Calculated properties

- ZnPd₂Co [P4mm]: MACE-MPA-0 (machine-learned potential) bulk modulus 149 GPa
- BiAlSe [P2₁/m]: TM (remark: doubtful: it includes the strain energy of another functional's geometry) formation energy -0.39 eV/atom
- GaNiAuPt [P4/nmm]: PBEsol+DMFT largest lasting moment of a d shell in the paramagnet 0.238 μB, largest instantaneous moment of a d shell 0.997 μB, mass enhancement of the quasiparticles 1.623
- AuMgP [P6₃/mmc], at 12 GPa: r2SCAN change in volume -11.25 %
- GaAuTe₂ [I-42d]: HSE06 calculated smallest direct gap 0.267 eV
- CF₄ [C2/c]: vdW-DF-C09 volume 11.5 Å³/atom; vs experimental value: volume = 13.28 Å³/atom (diffraction)
- HgRb₂Se₂ [C2/m]: GW (G0W0 from HSE06) calculated band gap 3.40 eV
- BiIn₂Te [P4/mmm]: optB86b-vdW density of states within about 0.2 eV of the Fermi level 0.404 states/eV per atom, mean Fermi velocity 9.161 10⁵ m/s